Calculated properties

Al3Ga2P5 (Cm) ([100] axis strained by +1.5%, remaining dimensions unchanged) was studied in r2SCAN meta-GGA, where its ⟨dNN⟩ equals 2.373 Å, its d_min(Al–first shell) equals 2.371 Å and its longest Al–X distance (X = first-shell neighbor) equals 2.389 Å.
Within r2SCAN meta-GGA, SiTe3 (P4/mmm) is found to have a polycrystalline shear modulus in the Voigt-Reuss-Hill approximation of 18.50 GPa, an E_VRH of 49.82 GPa, a second-order elastic constant C11 of 88.86 GPa, a second-order elastic constant C12 of 64.77 GPa, a second-order elastic constant C13 of 13.56 GPa and a second-order elastic constant C33 of 125.3 GPa.
Within HSE06+D3, Ga4In2Te5Se (Cm) ((010) plane strained biaxially by -1.5%) is found to have a volume of 30.9 Å^3/atom.
C5H4I2OS2 (C2/c) was studied in r2SCAN+D3(BJ)-ATM, where its volume equals 16.3 Å^3/atom.
Within PET-OMAD-S (machine-learned potential), SnCd3Pb2Se6 (P3m1) is found to have a second-order elastic constant C44 of 30.73 GPa, a polycrystalline Poisson's ratio ν (Hill average) of 0.319, a longitudinal sound velocity vl (polycrystalline) of 3.435 km s⁻¹, an isotropic aggregate VS of 1.770 km s⁻¹ and a Debye temperature from elastic constants of 202.1 K.
Within HSE06 hybrid DFT, beta-Zn2V2O7 (C2/m) (+5.4% shear strain between [010] and [100]) is found to have a calculated minimum direct band gap of 4.095 eV, a hole eff. mass (directional harmonic avg.) of 1.869 mₑ, an E_strained − E_unstrained of -7.865 meV atom⁻¹ and a shear stress component of -0.716 GPa.
Within r2SCAN meta-GGA, GaCuMg4 (I422) (at 2 GPa) is found to have a volumetric strain of -3.222 %.
Hf3SiO (Cmcm) was studied in SCAN+rVV10 (remark: doubtful: it includes the strain energy of another functional's geometry), where its ΔEf equals -1.55 eV atom⁻¹.
TaNbPt (Fmmm) (on the lattice of TaNbNi) was studied in r2SCAN meta-GGA, where its ⟨dNN⟩ equals 2.562 Å and its mean distance d_avg of the 10 nearest atoms from the Pt site equals 2.603 Å.
Within r2SCAN meta-GGA, Ca4TiN4 (P-1) is found to have a volume of 15.8 Å^3/atom. Experiment gives it a volume of 15.77 Å³/atom (diffraction).
Within GGA-PBEsol, Co5Ru4 (I4/mmm) is found to have a softest optical mode frequency at q = 0 (negative if unstable) of 158.9 cm-1.
Within SOGGA11, AuCuO (Cmcm) is found to have a ΔEf of 0.12 eV atom⁻¹.